With GGA-PBEsol, we obtain for beta′-MgAg (+4.5% isotropic strain within the (001) plane) a mean density of states in a window of roughly ±0.2 eV centred on EF of 0.292 states/eV per atom, an average Fermi velocity of 12.35 10⁵ m/s, a direction-averaged Drude plasma frequency of 8.429 eV, a free-carrier plasma energy in the ab plane of 8.445 eV, an ωp ∥ c of 8.397 eV and a ρ0λ averaged over transport directions of 9.155 10⁻¹⁶ Ω m². With r²SCAN, we obtain for TaHfC2 (P-3m1) a mean density of states in a window of roughly ±0.2 eV centred on EF of 0.257 states/eV per atom and an average Fermi velocity of 6.743 10⁵ m/s. Calculations on body-centered cubic lithium with GGA-PBEsol yield a mean density of states in a window of roughly ±0.2 eV centred on EF of 0.480 states/eV per atom, an average Fermi velocity of 8.381 10⁵ m/s, a direction-averaged Drude plasma frequency of 6.715 eV and a ρ0λ averaged over transport directions of 9.429 10⁻¹⁶ Ω m². In the lab, it shows a plasma energy of 6.4 eV (Drude fit to optical data). With GGA-PBEsol, we obtain for YAgSb2 (P4/nmm) a mean density of states in a window of roughly ±0.2 eV centred on EF of 0.280 states/eV per atom, a G_VRH of 38.16 GPa, a Young's modulus (Voigt–Reuss–Hill average) of 97.99 GPa, an elastic stiffness coefficient c11 of 129.5 GPa, an elastic stiffness coefficient c12 of 65.07 GPa and an elastic stiffness coefficient c13 of 55.02 GPa. With WC, we obtain for AlB2-type YB2 (P6/mmm) (-1.2% biaxial strain in the (0001) plane) a mean density of states in a window of roughly ±0.2 eV centred on EF of 0.331 states/eV per atom, an average Fermi velocity of 6.098 10⁵ m/s, a strain energy per atom of 4.422 meV per atom and a half-trace of the in-plane stress tensor (compression negative) of -4.900 GPa. With WC, we obtain for hcp Zn (P63/mmc) a mean density of states in a window of roughly ±0.2 eV centred on EF of 0.199 states/eV per atom and an average Fermi velocity of 13.42 10⁵ m/s. With r²SCAN, we obtain for hcp Cd (P63/mmc) (+1.5% shear strain between [0001] and [11-20]) a mean density of states in a window of roughly ±0.2 eV centred on EF of 0.224 states/eV per atom, an average Fermi velocity of 13.90 10⁵ m/s, a direction-averaged Drude plasma frequency of 7.887 eV, a ρ0λ averaged over transport directions of 12.55 10⁻¹⁶ Ω m², a strain energy per atom of 0.157 meV per atom and a shearing stress of 0.196 GPa. With GGA-PBE, we obtain for NaCl-type zirconium monoboride (Fm-3m) (with the lattice vectors of ZrC) a mean density of states in a window of roughly ±0.2 eV centred on EF of 0.526 states/eV per atom and an average Fermi velocity of 6.858 10⁵ m/s. Calculations on InZnSb (P4/nmm) with PBEsol+D3(BJ) yield a mean density of states in a window of roughly ±0.2 eV centred on EF of 0.358 states/eV per atom. With r²SCAN, we obtain for B2 AuZn (Pm-3m) (under 10 GPa) a mean density of states in a window of roughly ±0.2 eV centred on EF of 0.220 states/eV per atom, an average Fermi velocity of 15.40 10⁵ m/s, a direction-averaged Drude plasma frequency of 9.878 eV and a ρ0λ averaged over transport directions of 8.008 10⁻¹⁶ Ω m². Calculations on CaCuSe2 (P4/mmm) with revPBE (remark: doubtful) yield a mean density of states in a window of roughly ±0.2 eV centred on EF of 0.307 states/eV per atom. With GGA-PBEsol, we obtain for Cu3AsS4 (I-42m) (with the lattice vectors of Cu3SbS4) a mean density of states in a window of roughly ±0.2 eV centred on EF of 0.277 states/eV per atom. Calculations on CuZnO2 (I-42d) with GGA-PBEsol yield a mean density of states in a window of roughly ±0.2 eV centred on EF of 0.690 states/eV per atom, a spin polarisation in the vicinity of the Fermi level of -37.84 % and a largest atomic spin magnetic moment of 0.486 μ_B. With TPSS, we obtain for YB6 (yttrium hexaboride) (Pm-3m) a mean density of states in a window of roughly ±0.2 eV centred on EF of 0.121 states/eV per atom. Calculations on TiTaCu2 (Pmmm) with r²SCAN yield a mean density of states in a window of roughly ±0.2 eV centred on EF of 0.893 states/eV per atom, an average Fermi velocity of 3.978 10⁵ m/s, a G_VRH of 52.71 GPa, a Young's modulus (Voigt–Reuss–Hill average) of 142.8 GPa, a direction-averaged Drude plasma frequency of 5.962 eV and a ρ0λ averaged over transport directions of 6.968 10⁻¹⁶ Ω m². Calculations on L10 AuCu (under 6 GPa) with GGA-PBEsol yield a mean density of states in a window of roughly ±0.2 eV centred on EF of 0.301 states/eV per atom, an average Fermi velocity of 10.65 10⁵ m/s, a G_VRH of 43.44 GPa, a Young's modulus (Voigt–Reuss–Hill average) of 121.6 GPa, an elastic stiffness coefficient c11 of 246.1 GPa and an elastic stiffness coefficient c12 of 176.1 GPa. Measurements on AuCu (fcc, Fm-3m) at ambient pressure find a Young's modulus of 102.97 GPa (polycrystal). With MS2, we obtain for Heusler ZrAu2In a mean density of states in a window of roughly ±0.2 eV centred on EF of 0.331 states/eV per atom. With GGA-PBEsol, we obtain for TaTiC (R3m) a mean density of states in a window of roughly ±0.2 eV centred on EF of 0.669 states/eV per atom and an average Fermi velocity of 3.630 10⁵ m/s. Calculations on β1-Cu3Al (Fm-3m) (+2.4% biaxial strain in the (001) plane, other dimensions held) with AM05 yield a mean density of states in a window of roughly ±0.2 eV centred on EF of 0.272 states/eV per atom, an average Fermi velocity of 11.75 10⁵ m/s, a strain energy per atom of 11.50 meV per atom and a half-trace of the in-plane stress tensor (compression negative) of 6.377 GPa. Calculations on AuCu3-type YIn3 (+0.5% isotropic strain within the (001) plane) with DFT-LDA yield a mean density of states in a window of roughly ±0.2 eV centred on EF of 0.437 states/eV per atom and an average Fermi velocity of 7.433 10⁵ m/s. With WC, we obtain for MoP (molybdenum phosphide) (P-6m2) (under 2 GPa) a mean density of states in a window of roughly ±0.2 eV centred on EF of 0.380 states/eV per atom and an average Fermi velocity of 6.341 10⁵ m/s. With r²SCAN, we obtain for IrO2 (P42/mnm) a mean density of states in a window of roughly ±0.2 eV centred on EF of 0.474 states/eV per atom. Calculations on CsCl-type YCu with GGA-PBEsol yield a mean density of states in a window of roughly ±0.2 eV centred on EF of 0.582 states/eV per atom, an average Fermi velocity of 5.840 10⁵ m/s, a G_VRH of 37.83 GPa, a Young's modulus (Voigt–Reuss–Hill average) of 97.61 GPa, an elastic stiffness coefficient c11 of 123.3 GPa and an elastic stiffness coefficient c12 of 54.69 GPa. In experiments on YCu (Pm-3m), the C11 is 113.4 GPa (300 K, experiment quoted from Morris et al. 2004) and the C12 is 48.4 GPa (300 K, experiment quoted from Morris et al. 2004). With r²SCAN, we obtain for face-centered cubic platinum (under 2.5 GPa) a mean density of states in a window of roughly ±0.2 eV centred on EF of 1.732 states/eV per atom and an average Fermi velocity of 4.325 10⁵ m/s.